At the optB86b-vdW level, Mg2Be4SeS5 [P1] shows a mean atomic volume of 17 Å^3/atom.
According to PET-OMAD-S (machine-learned potential), OZn [P6_3mc] has a mean atomic volume of 12 Å^3/atom.
According to optB88-vdW, ScAlN2 [R-3m] (-2.4% uniaxial strain along [11-20]) has a mean atomic volume of 10 Å^3/atom.
According to HISS, CdGa4Sb4Se [R3m] has a mean atomic volume of 28 Å^3/atom.
At the rev-vdW-DF2 level, C4Nb2SiTa [P3m1] shows a mean atomic volume of 13 Å^3/atom.
According to r2SCAN, GaInO3 [R32] has a mean atomic volume of 11 Å^3/atom. When GaInO3 (P63/mmc) is measured, the volume is 11.42 Å³/atom (diffraction).
At the r2SCAN level, Ba4C2CuNaO10 [I-42m] shows a mean atomic volume of 15 Å^3/atom.
At the r2SCAN level, CoGaS [Pmn2_1] shows a mean atomic volume of 14 Å^3/atom.